First-principles data

Within HSEsol, Ru2Si3 in Pbcn is found to have a formation energy of -0.84 eV per atom.
Within BEEF-vdW, rhombohedral MnPSe3 in R-3 is found to have a formation energy of -0.33 eV per atom.
CdCl2-type I2Ni was studied in rev-vdW-DF2, where its formation energy equals -0.12 eV per atom. Experiment gives it a formation enthalpy of -96.42 kJ/mol (298.15 K, value selected in a critical review of measurements).
orthorhombic BiEuO9W2 in Pnma was studied in HSEsol, where its formation energy equals -2.25 eV per atom.
delafossite AgGaO2 in R-3m was studied in hybrid DFT (HSE06), where its formation energy equals -1.28 eV per atom.
Within r2SCAN+D3, monoclinic In2Na2S6Si in Cc is found to have a formation energy of -1.03 eV per atom.
orthorhombic CdSb in Pbca was studied in DFT (r2SCAN), where its formation energy equals -0.11 eV per atom. Experimentally, it has a formation enthalpy of -14.4 kJ/mol (298 K).
Within HSEsol, tetragonal PdSe in P42/mbc is found to have a formation energy of -0.52 eV per atom.
Within DFT (r2SCAN), alpha-P4S3 is found to have a formation energy of -0.17 eV per atom. When it is measured, the formation enthalpy is -0.331 eV/atom (298 K).
ZnSc2S4 in Fd-3m was studied in optB86b-vdW, where its formation energy equals -1.70 eV per atom.
Li2BeF4 in R-3 was studied in r2SCAN0, where its formation energy equals -3.42 eV per atom. In experiments on it, the formation enthalpy is -543.4 kcal/mol, or -3.366 eV/atom (298 K).
Within r2SCAN, corrected for spin-orbit coupling, Th2S3 in Pnma is found to have a formation energy of -2.22 eV per atom. In the lab, it shows a formation enthalpy of -258.6 kcal/mol, or -2.243 eV/atom (298 K, solution calorimetry).
Within revPBE+D3, CoP2 in P21/c is found to have a formation energy of -0.70 eV per atom.
CdI2-type Se2Zr was studied in rVV10, where its formation energy equals -1.31 eV per atom.
Within B3LYP, black orthorhombic CsI3Pb is found to have a formation energy of -1.20 eV per atom. In the lab, it shows a formation enthalpy of -538.9 kJ/mol (solution calorimetry in DMSO).
Within DFT (r2SCAN), α-Bi2O3 in P21/c is found to have a formation energy of -1.27 eV per atom. In the lab, Bi2O3 (P21/c) shows a formation enthalpy of -570.7 kJ/mol (298 K, Kubaschewski thermochemical tables).
Within DFT (r2SCAN), fluorite-type H2La is found to have a formation energy of -0.73 eV per atom. Experiment gives it a formation enthalpy of -208 kJ/mol (298 K).
Within DFT (PBE), orthorhombic NiO4S in Cmcm is found to have a formation energy of -1.09 eV per atom. Experimentally, it has a formation enthalpy of -213 kcal/mol (298 K, dissociation pressure).
Within PET-OMATPES (a learned potential that was trained on r2SCAN), at its own relaxed structure and not DFT's, cubic AuSc in Pm-3m is found to have a formation energy of -0.86 eV per atom. When it is measured, the formation enthalpy is -152 kJ/mol.
tetragonal B4La in P4/mbm was studied in MACE-MPA-0 (a learned potential that was trained on PBE), at its own relaxed structure and not DFT's, where its formation energy equals -0.59 eV per atom.
yttrium iron garnet (Fe5O12Y3) was studied in B3LYP, where its formation energy equals -2.65 eV per atom. Experimentally, it has a formation enthalpy of -4980 kJ/mol (cubic garnet, powder, 298 K, oxide melt drop solution calorimetry).
Within hybrid DFT (HSE06), tetragonal F4LiY in I41/a is found to have a formation energy of -3.94 eV per atom.
L12-ordered IrMn3 was studied in PBE0, where its formation energy equals -0.35 eV per atom.
Within AM05, monoclinic AlBr3 in P21/c (remark: it relaxed far from the starting structure) is found to have a formation energy of -1.09 eV per atom. As measured, AlBr3 (P21/c) has a formation enthalpy of -125.8 kcal/mol (298 K).
Within vdW-DF2, A15 GaV3 is found to have a formation energy of -0.05 eV per atom.
berthierite (FeS4Sb2) was studied in r2SCAN+D4, where its formation energy equals -0.37 eV per atom. Experimentally, it has a formation enthalpy of -256.2 kJ/mol (298.15 K, critical compilation of equilibrium and calorimetric data).
Within hybrid DFT (HSE06), monoclinic B5CdK3O10 in P21/c (remark: it relaxed far from the starting structure) is found to have a formation energy of -2.32 eV per atom.
pyrochlore O7Ti2Yb2 was studied in LAK, where its formation energy equals -3.48 eV per atom.
Within hybrid DFT (HSE06), kagome Fe3Sn2 in R-3m is found to have a formation energy of 0.00 eV per atom.
orthorhombic O21Se6Sr4V2 in Fdd2 was studied in LAK, where its formation energy equals -1.96 eV per atom.
Within r2SCAN+D4, cubic Cl3MnTl is found to have a formation energy of -1.54 eV per atom.
chalcopyrite CuFeS2 was studied in vdW-DF2, where its formation energy equals -0.51 eV per atom. Experiment gives it a formation enthalpy of -181 kJ/mol (tetragonal).